First-principles data

BiPtMgLi (F-43m, #216) / HSE06 / frequency of the lowest Γ-point optical mode (negative values denote imaginary frequencies): 75.14 cm^-1
Sn3SeS5 (R3), -1.5% uniaxial strain along [11-20] / rVV10 / frequency of the lowest Γ-point optical mode (negative values denote imaginary frequencies): 63.94 cm^-1
LiIO3 (P63) / GGA-PBEsol / frequency of the lowest Γ-point optical mode (negative values denote imaginary frequencies): 111.6 cm^-1 / isotropic average of the lattice thermal conductivity tensor at 300 K: 2.474 W/mK / lattice thermal conductivity κ⊥ (normal to c) at 300 K: 2.362 W/mK / c-axis phonon thermal conductivity κph at T = 300 K: 2.699 W/mK / isotropic average of the lattice thermal conductivity tensor at 300 K in the absence of isotopic disorder: 2.479 W/mK [observed: thermal conductivity = 1.27 W/(m K) (α, single crystal, in the basal plane), thermal conductivity = 1.27 W/(m K) (in the basal plane, 298 K), thermal conductivity = 0.65 W/(m K) (along c, 300 K)]
trilithium niobate (I4/mmm, #139), +0.75% biaxial strain in the (110) plane / r²SCAN / frequency of the lowest Γ-point optical mode (negative values denote imaginary frequencies): -162.4 cm^-1 / average high-frequency dielectric constant: 4.496 / long-wavelength index of refraction (isotropic average): 2.120